Computed values

crystal, symmetry, system, method, result, experiment
wolframite-type MgWO4, P2/c, -, r2SCAN+rVV10, elongation of the Wulff polyhedron 1.07; flatness of the minimum-surface-energy crystal shape 1.4; dominant facet family's share of the equilibrium crystal shape (ECS) area 25 %; weighted surface energy γ̄ (Wulff shape) 1.08 J/m2; nanoparticle formation energy (size 5 nm) -2.600 eV per atom; sphericity Ψ of the equilibrium particle shape 0.91, -
HfZr₄N₅, R3̄m, -, r²SCAN, calculated band gap E_g 0.00 eV, -
ThTe3, Cmcm, -, r2SCAN+rVV10, V/N 31.9 Å³ per atom, -
MnIr₃Al₄, Pmmm, -, r²SCAN, formation energy per atom -0.84 eV per atom, -
TiGeO₃, R3̄, -, optB86b-vdW, formation energy per atom -2.43 eV per atom, -
Sc₃InO, Pm3̄m, -, r2SCAN+rVV10, formation energy per atom -1.65 eV per atom, -
CuBeGaTe₃, Cm, -, r²SCAN, V/N 25.7 Å³ per atom, -
Bi₇NbAs₈S₂₄, P1, -, r2SCAN+rVV10, formation energy per atom -0.30 eV per atom, -
CuFeO3, R-3, -, r2SCAN+U+rVV10, K_0 214 GPa, -
Tl₂SiSe₃, P1̄, "neutral Se monovacancy, Se-rich", r2SCAN+rVV10, formation energy E_f 2.09 eV, -
La₁₈Mn₈AgSb₃₆, C2, -, r²SCAN, G-modulus 29 GPa; E-modulus 75 GPa, -
CsPaO₃, Pm3̄m, (100) surface plane, r²SCAN, surface energy σ 0.69 J/m2, -
Ba₃MgTl, Cmcm, -, r2SCAN+rVV10, K_0 16 GPa, -
orthorhombic magnesium germanium nitride, -, -, HSE, calculated band gap E_g 4.11 eV, "MgGeN2 (Pna21): band gap = 4.28 eV (film, optical transmittance)"
Sc3InN2, P63/mmc, "neutral In vacancy, In-rich", r²SCAN, formation energy E_f 2.22 eV, -
AgBiBr₄, P2/c, -, r2SCAN+rVV10, G-modulus 8 GPa; E-modulus 23 GPa, -